Simulation summary

With r2SCAN+rVV10, we obtain for cubic RuIr (Pm-3m, no. 221) (remark: doubtful) a volume of 14.6 Å³/atom.
With r2SCAN, we obtain for hexagonal PbSrTi₂O₆ (P-6m2, no. 187) a volume of 13.5 Å³/atom.
Calculations on monoclinic chromium dibromide (CrBr₂) (C2/m, no. 12) (external pressure of 3 GPa) with LDA (remark: not the ground state; doubtful: it relaxed to a cell whose proportions differ from the given one's by over 8%) yield a volume of 21.7 Å³/atom.
With PBE, we obtain for CsCl-type rubidium fluoride a volume of 20.6 Å³/atom. Experimentally, RbF (Fm-3m) has a volume of 22.43 Å³/atom (diffraction).
With PET-MAD-S 1.6 (machine-learned potential), we obtain for rhombohedral MgCdSe₂ (R3m, no. 160) (under biaxial strain of +0.5% in the (10-10) plane) a volume of 27.7 Å³/atom.
With PBEsol, we obtain for PdCoGaAl (P4mm) (at 8 GPa) a volume of 12.3 Å³/atom.
With r2SCAN+rVV10, we obtain for open-framework silicon (Si24) (Cmcm, no. 63) (under biaxial strain of +1.5% in the (100) plane) a volume of 22.1 Å³/atom. Experimentally, unstrained Si (Fd-3m) has a volume of 20.02 Å³/atom (diffraction).
Calculations on monoclinic W₃MoGeSi₇ (Cm, no. 8) (under biaxial strain of +1.2% in the (001) plane) with r2SCAN yield a volume of 13.9 Å³/atom.
With PBE, we obtain for orthorhombic SmFe₂SiC (Cmcm, no. 63) a volume of 13.7 Å³/atom.
Calculations on Ca3ZnF8 (Cmmm) (-1.2% biaxial strain in the (100) plane) with PBE yield a volume of 15.2 Å³/atom.
With PBE, we obtain for tetragonal HZO (HfZrO₄) (P4/mmm, no. 123) a volume of 11.0 Å³/atom.
With LDA, we obtain for trigonal Cd₂SSe (P3m1, no. 156) a volume of 25.7 Å³/atom.
With PET-OMat-S (machine-learned potential), we obtain for Fe4Pt3Pd (Cmmm) a volume of 13.9 Å³/atom.
With LDA, we obtain for Heusler CrFe₂Al (remark: doubtful) a volume of 10.6 Å³/atom.
Calculations on CsRbSn2Br6 (P4/mmm) with r2SCAN yield a volume of 39.6 Å³/atom.
Calculations on trigonal CdHgBe₂S₄ (P3m1, no. 156) with PBE yield a volume of 19.9 Å³/atom.